Computed values

* Nb₂W in #139: HSE06 calculated band gap 0.00 eV
* SrMg₂N₂ in #164: MN12-SX calculated band gap 3.08 eV
* NaCaAs in F-43m, on the lattice of NaCaP: MN15 calculated band gap 3.42 eV
* TlSiP in #160: r²SCAN (remark: doubtful: the gap is so narrow that the bands may be crossed or inverted) calculated band gap 0.03 eV
* PbB₂S₃F₂ in #157: DD-PBE0+SOC calculated band gap 3.83 eV
* BaMgO₂ in #152: HISS calculated band gap 5.44 eV
* Rb2GeAs2 in Ibam: PBEsol calculated band gap 0.83 eV
* cubic double perovskite PSN: HSE06 calculated band gap 3.67 eV [observed: Pb2ScNbO6 (alloy, Pm-3m): band gap = 3.2 eV (optical absorption edge)]
* BaMgPdCd in #8: PBEsol calculated band gap 0.00 eV
* NaLi₂I₃Br₆ in #12: HSE06 calculated band gap 2.09 eV
* AuRhTe₂ in #166: WC calculated band gap 0.00 eV
* Sc₂AlN₃ in #139: vdW-DF-C09 calculated band gap 0.19 eV
* strontium nitride chloride in #166: DD-RSH-CAM calculated band gap 3.75 eV
* ordered Cd₀.₅Hg₀.₅C₂N₂S₂ in #82: rVV10 calculated band gap 2.43 eV [observed: band gap = 3.27 eV]
* LiTl₄F₅ in #87: r²SCAN calculated band gap 2.85 eV
* InAl₂NP₂ in #119: HSE06 calculated band gap 1.06 eV
* Ba₃P₂O₂Se₆ in #164, biaxial ε_∥ = +1.5%, (0001) plane: optB86b-vdW calculated band gap 1.08 eV
* ordered In₀.₅Ga₀.₅N in #115, external pressure of 5 GPa: PBEsol+D3(BJ) calculated band gap 0.46 eV [observed: In0.5Ga0.5N (alloy, wurtzite, P63mc): band gap = 1.75 eV (film, 295 K, optical absorption)]
* ordered In₀.₅Ga₀.₂₅Al₀.₂₅As₀.₇₅P₀.₂₅ in #8: rMS-RPBEl calculated band gap 0.62 eV
* BaSrPtZn in #160: r²SCAN calculated band gap 0.00 eV
* Mg2Cd2STe3 in Cm, -3.6% biaxial strain in the (001) plane: HSE06 calculated band gap 1.95 eV
* Rb₂LiSbCl₆ in #225: WC calculated band gap 2.87 eV
* stannic sulfide in #33: DSH calculated band gap 3.53 eV [observed: SnS2 (berndtite, P-3m1): band gap = 2.1 eV]
* cupric sulfide in #225: HISS calculated band gap 0.00 eV
* Zn5SSe2Te2 in I4mm: HSE06 calculated band gap 0.00 eV
* CuAgAl₂O₄ in #187, superlattice, 1/1 stacking: HSE06 calculated band gap 2.39 eV
* TiSnS₃Se in #8: HSE03 calculated band gap 0.00 eV
* MgTe in R3m, -0.5% biaxial strain in the (0001) plane: PBEsol+D3(BJ) calculated band gap 2.55 eV [observed: unstrained MgTe (phase not stated): band gap = 3.6 eV]
* hcp metallic silver in #194: HSE06 calculated band gap 0.00 eV [observed: Ag (Fm-3m): band gap = 0 eV (a metal, no gap)]
* Nb₂PtAu in #123, fixed Nb₂PtNi cell: HSE06 calculated band gap 0.00 eV
* RbVOBr₃Cl in #1: HSE06 calculated band gap 2.05 eV
* Ti₂MoAlN₂ in #44, external pressure of 8 GPa: HISS calculated band gap 0.00 eV